Calculated properties

Formula; Space group; Case; Functional; Remark; Atomic volume [Å^3/atom]; experiment
K3TeF; Pm-3m, No. 221; under biaxial strain of +2.4% in the (001) plane; PBE+D3; doubtful; 30.0; -
AuInSn2; P-3m1; -; PET-OMat-S (machine-learned potential); -; 28.5; -
SnSi5C6; P3m1, No. 156; 1.5 GPa; PBE; -; 11.5; -
HfZr2TiN4; P2/m; +3.6% biaxial strain in the (001) plane; PET-OMAD-S (machine-learned potential); -; 11.5; -
HfSiC2; P63mc, No. 186; under biaxial strain of +1% in the (0001) plane; PBE; -; 13.4; -
hexagonal BaTiO3; P63/mmc, No. 194; under biaxial strain of -2% in the (0001) plane; MACE-MPA-0 (machine-learned potential); -; 13.2; unstrained BaTiO3 (P63/mmc): volume = 13.21 Å³/atom (296 K, diffraction)
WMoS2Se2; P3m1, No. 156; -; GFN1-xTB (tight binding); doubtful: it relaxed to a cell whose proportions differ from the given one's by over 8%; 18.2; -
FeGe2; P4/mmm, No. 123; -; PBE; -; 14.7; -